Computed values

With PET-OMAD-S (machine-learned potential), we obtain for tetragonal ZnCa3N2O (space group P4/mmm) a volume per atom of 15 Å^3/atom.
Calculations on orthorhombic InTiHf3 (space group Imm2) (+2% uniaxial strain along [100]) with HSE06 yield a near-Fermi-level density of states (DOS, window half-width ≈ 0.2 eV) of 0.583 states/eV per atom, a strain energy per atom of 2.430 meV atom⁻¹ and an applied uniaxial stress (σ > 0 for tension) of 1.794 GPa.
Calculations on rock-salt LaO (space group Fm-3m) (-1.5% biaxial strain in the (001) plane) with PBEsol yield a room-temperature resistivity of 14 μΩ-cm. Experiment gives unstrained LaO (NaCl type, Fm-3m) a resistivity of 270 μΩ cm (300 K).
With SevenNet-0 (machine-learned potential), we obtain for monoclinic HfSn2GeN4 (space group Cm) a volume per atom of 16 Å^3/atom.
Calculations on Ni3In2Sn (space group P6/mmm) with PBEsol yield a volume per atom of 17 Å^3/atom.
With HSE06, we obtain for orthorhombic AlGa3As2Sb2 (space group Pmm2) (+1.6% biaxial strain in the (100) plane) a length of lattice vector a of 4.153 Å, a lattice constant b of 4.254 Å, a c-axis lattice parameter of 12.01 Å, a calculated density of 4.925 g cm⁻³, an average distance from each atom to its closest neighbor of 2.549 Å and a d_min(Al–first shell) of 2.508 Å.
Calculations on hexagonal ZnAuLa2Si2 (space group P-6m2) with vdW-DF-C09 yield a lowest zone-centre optic mode frequency (negative when imaginary) of 35.53 cm^-1.
Calculations on tetragonal Al4PAs3 (space group P-4m2) (+3% biaxial strain in the (001) plane) with GFN1-xTB (tight binding) yield a volume per atom of 22 Å^3/atom.
With rMS-RPBEl, we obtain for trigonal VHfWO6 (space group P312) (remark: not the ground state) a volume per atom of 11 Å^3/atom.
Calculations on rhombohedral ZnCd2BeSe4 (space group R3m) with LMBJ yield a calculated E_g^dir of 2.217 eV.
With LDA, we obtain for tetragonal AgBTe2 (space group I-42d) a volume per atom of 23 Å^3/atom.
Calculations on In2Ga4Te3SSe2 (space group Cm) with MACE-MPA-0+D3(BJ) (machine-learned potential) yield a volume per atom of 28 Å^3/atom.
Calculations on BeCuAuSiSe4 (space group I-4) with PET-OMAD-S (machine-learned potential) yield a volume per atom of 21 Å^3/atom.
With r2SCAN+D3(BJ)-ATM, we obtain for monoclinic PtHfSr2O6 (space group C2/m) a direction-averaged optical dielectric constant of 5.111 and an orientationally averaged refractive index in the long-wavelength limit of 2.261.
Calculations on cubic Li3PO4 (space group P-43m) with MVS yield a calculated E_g^dir of 6.985 eV. Experiment gives Li3PO4 (Pnma) an optical gap of 8.37 eV (single crystal, 78 K, optical absorption edge at K = 100 cm-1).
With LDA (VWN), we obtain for TaPd6Sb (space group P4/mmm) a near-Fermi-level density of states (DOS, window half-width ≈ 0.2 eV) of 0.531 states/eV per atom.